First-principles data

## NiAl (P63/mmc)
DFT-PBEsol results
volume: 12.2 Å³/atom
experiment: NiAl (Pm-3m): volume = 11.96 Å³/atom (diffraction)

## MgZrO3 (P4mm)
mBJ results
remark: doubtful
hole effective mass (harmonic mean over directions): 1.918 m₀

## In3B4N7 (Cm), P = 2 GPa
r²SCANh results
calculated lowest direct band-gap energy E_dir: 3.395 eV

## Ir2ZnSi2 (P-3m1), +1.5% biaxial strain parallel to (0001)
optB88-vdW results
electronic DOS in a window of about ±0.2 eV centered on the Fermi energy: 0.319 states/eV per atom

## Ge3SiO8 (C2/m), uniaxial ε_[001] = -2.4%, ε⊥ = 0
HSE06@PBE results
calculated lowest direct band-gap energy E_dir: 4.613 eV

## CdBe4SSe4 (Imm2)
DFT-PBEsol results
volume: 18.2 Å³/atom

## MgSn2O5 (Cmcm)
DFT-r2SCAN results
calculated density: 5.450 g/cm3
mean NN distance: 2.014 angstrom
lattice parameter a: 3.945 angstrom
unit cell dimension b: 10.33 angstrom
c-axis length: 10.21 angstrom
⟨dNN⟩ (Sn site, 6-fold coordination): 2.081 angstrom

## SiSe2 (P21/c)
PBE+D3(BJ) results
d_min(Si–any atom): 2.289 angstrom

## BiSbSe3 (R3m)
DFT-PBEsol results
formation energy from the elements: 0.02 eV atom⁻¹

## Hf3CN2 (P21/m)
DFT-r2SCAN results
volume: 11.8 Å³/atom

## rock-salt ZrN (Fm-3m)
DFT-PBE results
B0: 253 GPa
experiment: bulk modulus = 248 GPa

## AgGaO2 (P3m1)
DFT (LDA) results
lattice parameter a: 3.090 angstrom
c-axis length: 6.114 angstrom
calculated density: 6.885 g/cm3
mean NN distance: 1.913 angstrom